Computed values

manganese aluminum boride MAB phase (Cmmm), uniaxial [001] strain of -2%; DFT-r2SCAN; calculated VBM–CBM gap: 0.00 eV [expt.: unstrained Mn2AlB2 (Cmmm): band gap 0 eV (metallic, no gap)]